DFT results

1. W (wolfram) (Pm-3n): GFN1-xTB (tight binding) GH 84.49 GPa, Young's modulus (Voigt–Reuss–Hill average) 229.9 GPa, elastic stiffness constant C11 638.4 GPa, elastic stiffness constant C12 92.26 GPa, elastic stiffness constant C44 27.65 GPa, νH 0.360 [lab value: W (Im-3m): shear modulus = 151.4 GPa (single crystal); W (bcc, Im-3m): Young's modulus = 411 GPa, Poisson's ratio = 0.28]
2. PbZrO3 (lead(II) zirconate) (R-3): G0W0+BSE exciton binding energy (lowest direct state) 0.621 eV, excitation energy of the lowest-lying bright excitonic state 4.374 eV, n(589 nm) with excitonic effects 2.294 [lab value: PbZrO3 (Pbam): refractive index = 2.16 (at 589 nm, least principal value)]
3. SrIrRhO6 (P-31c): DFT-LDA (remark: doubtful: it includes the strain energy of another functional's geometry) energy relative to the ordered P312 structure 0.397 meV per atom
4. Hg5ZnS4TeSe (Pm): PET-MAD-S 1.6 (machine-learned potential) (remark: without LO-TO splitting) highest phonon wavenumber at q = 0 (without LO–TO splitting) 266 cm-1
5. In4Al2NAs5 (P3m1), -2% biaxial strain in the (0001) plane: r2SCAN meta-GGA computed bandgap energy 0.0 eV
6. α-elemental nitrogen (Pa-3): r2SCAN+D3(BJ) cell volume per atom 20 Å³ per atom
7. CdZn2Bi2 (P-3m1): HSE06 hybrid DFT mean density of states in a window of roughly ±0.2 eV centred on EF 0.238 states/eV per atom
8. IrRuNiSi3 (Pm): MACE-MPA-0 (machine-learned potential) GH 62.05 GPa, Young's modulus (Voigt–Reuss–Hill average) 165.8 GPa, νH 0.336, polycrystalline longitudinal elastic wave velocity vl 5.188 km s⁻¹, transverse acoustic velocity vT in polycrystalline form 2.576 km s⁻¹, Debye temperature derived from elastic moduli 366.9 K
9. Ca2Ti2SnO8 (C2/m), +3% [001] uniaxial strain: rigid-ion Morse (force field) strain energy 7.607 meV per atom, uniaxial stress (tension positive) 6.188 GPa
10. ordered In0.75Al0.25P0.75As0.25 (P3m1), (0001) plane strained biaxially by -2.25%, remaining dimensions unchanged: r2SCAN+D4 (remark: doubtful) effective mass of electrons 0.12 m_e
11. HIrS2 (Pmn21): TASK (remark: doubtful) optical reflectivity at a wavelength of 589 nm 40.15 %, real refractive index (589 nm) 3.541, extinction coefficient k at 589 nm 1.745
12. NaZnCdInS4 (P1), P1 configuration, 80% heteroatomic pairs: r2SCAN meta-GGA (remark: doubtful) harmonic average of the effective mass of holes over crystal directions 0.997 m_e
13. Cr2Mo5 (C2/m): MACE-MPA-0 (machine-learned potential) GH 104.7 GPa, Young's modulus (Voigt–Reuss–Hill average) 279.5 GPa, νH 0.335, polycrystalline longitudinal elastic wave velocity vl 6.686 km s⁻¹, transverse acoustic velocity vT in polycrystalline form 3.328 km s⁻¹, Debye temperature derived from elastic moduli 454.3 K
14. CCl3F3Si (C2/m): rVV10 cell volume per atom 20 Å³ per atom [lab value: volume = 21.24 Å³/atom (diffraction)]
15. TaP (tantalum monophosphide) (I41md): DFT (PBEsol) formation energy from the elements -1.0 eV/atom
16. CaB4O7 (calcium tetraborate) (Cmcm): DFT (PBEsol) effective mass of electrons 0.73 m_e
17. Hg3Zn2S5 (I-4m2): Stillinger-Weber (force field) cell volume per atom 23 Å³ per atom
18. Hf2MoCd (P4/mmm), at the lattice parameters of Hf2MoIn: WC mean density of states in a window of roughly ±0.2 eV centred on EF 0.777 states/eV per atom, average vF 3.685 10⁵ m/s
19. Mn3Pd4 (C2/m): DFT (PBEsol) (remark: not the ground state) K0 148 GPa
20. B1 gallium monoarsenide: r2SCAN+SOC mean density of states in a window of roughly ±0.2 eV centred on EF 0.499 states/eV per atom, average vF 9.261 10⁵ m/s
21. Y3InTe6 (R3m), on the lattice of Bi3InTe6: HSE06+D3(BJ) computed bandgap energy 0.8 eV
22. Bi2Se2Te (R3m): HSE06+D3 computed bandgap energy 0.8 eV [lab value: Bi2Se2Te (alloy, R-3m): band gap = 0.25 eV (ARPES at 10-80 K)]
23. TiNi3 (Fm-3m): DFT-LDA lowest optical phonon frequency at Γ (imaginary shown as negative) 166.6 cm-1, optical reflectivity at a wavelength of 589 nm 55.12 %, real refractive index (589 nm) 4.134, extinction coefficient k at 589 nm 3.239, real refractive index (193 nm) 0.731, extinction coefficient k at 193 nm 1.652
24. CuCN2 (P63/mmc): r2SCAN meta-GGA cell volume per atom 10 Å³ per atom [lab value: CuCN2 (Cmcm): volume = 10.86 Å³/atom (diffraction)]
25. La6SnPb2 (Amm2): SevenNet-l3i5 (machine-learned potential) (remark: doubtful; without LO-TO splitting) highest phonon wavenumber at q = 0 (without LO–TO splitting) 130 cm-1
26. Mg3Zn3S4Se2 (P3m1), -2% [1-100] uniaxial strain: DFT (PBEsol) computed minimum vertical band gap 1.840 eV
27. HfZr2Pd4As4 (Pm): BLYP computed bandgap energy 0.0 eV
28. Ta4ZnPbC2 (P-6m2): mBEEF (remark: doubtful: it includes the strain energy of another functional's geometry) formation energy from the elements -0.2 eV/atom
29. Cs2HgSnS4 (C2): DFT-LDA harmonic average of the effective mass of holes over crystal directions 2.219 m_e
30. Ni5Ge (C2/m): MACE-MPA-0 (machine-learned potential) K0 194 GPa
31. ordered SnS0.2Te0.8 (Imm2), (100)-plane biaxial strain: +3%: PET-MAD-S 1.6 (machine-learned potential) cell volume per atom 33 Å³ per atom
32. HfNb2AlC2 (P63/mmc): DFT (PBEsol) mean density of states in a window of roughly ±0.4 eV centred on EF 0.299 states/eV per atom